Simulation summary

formula	space group	method	result	lab value
kagome iron monostannide	-	r²SCAN	Fe atomic magnetic moment μ(Fe) 2.60 Bohr magnetons	ordered moment 1.85 μB (hexagonal kagome (CoSn type), for Fe, 100 K)
Cu1 H12 I4 N4	C2/m	r²SCAN+rVV10	Cu atomic magnetic moment μ(Cu) 0.65 Bohr magnetons; N atomic magnetic moment μ(N) 0.03 Bohr magnetons	-
As3 Ge1 Mn4	Pmm2	r²SCAN	Ge atomic magnetic moment μ(Ge) -0.25 Bohr magnetons	-
Eu1 O6 Ra2 Rh1	Fm-3m	r²SCAN	Eu atomic magnetic moment μ(Eu) 6.05 Bohr magnetons; Rh atomic magnetic moment μ(Rh) -0.95 Bohr magnetons; O atomic magnetic moment μ(O) -0.17 Bohr magnetons	-
γ′-tetrairon mononitride	-	r²SCAN	N atomic magnetic moment μ(N) 0.07 Bohr magnetons	-
O12 P4 Pu1	C2/m	r²SCAN+U	Pu atomic magnetic moment μ(Pu) 3.61 Bohr magnetons	-
KEu2Cl6	P-31m	r²SCAN+rVV10	Eu atomic magnetic moment μ(Eu) 6.45 Bohr magnetons	-
Ca1 Ni1 O3	R-3c	r²SCAN+U	Ni atomic magnetic moment μ(Ni) 0.85 Bohr magnetons; O atomic magnetic moment μ(O) -0.28 Bohr magnetons	-
Co2 Ir1 Ti3	P-3m1	r²SCAN	Ir atomic magnetic moment μ(Ir) 0.14 Bohr magnetons	-
Ag3 Cu1 F7	Cm	r²SCAN	Cu atomic magnetic moment μ(Cu) 1.08 Bohr magnetons	-
Ag3 Cl7 V1	Cm	r²SCAN+U+rVV10	V atomic magnetic moment μ(V) 1.16 Bohr magnetons	-
H6 Ru1 U1	R-3m	r²SCAN	U atomic magnetic moment μ(U) 1.81 Bohr magnetons; Ru atomic magnetic moment μ(Ru) -0.06 Bohr magnetons	-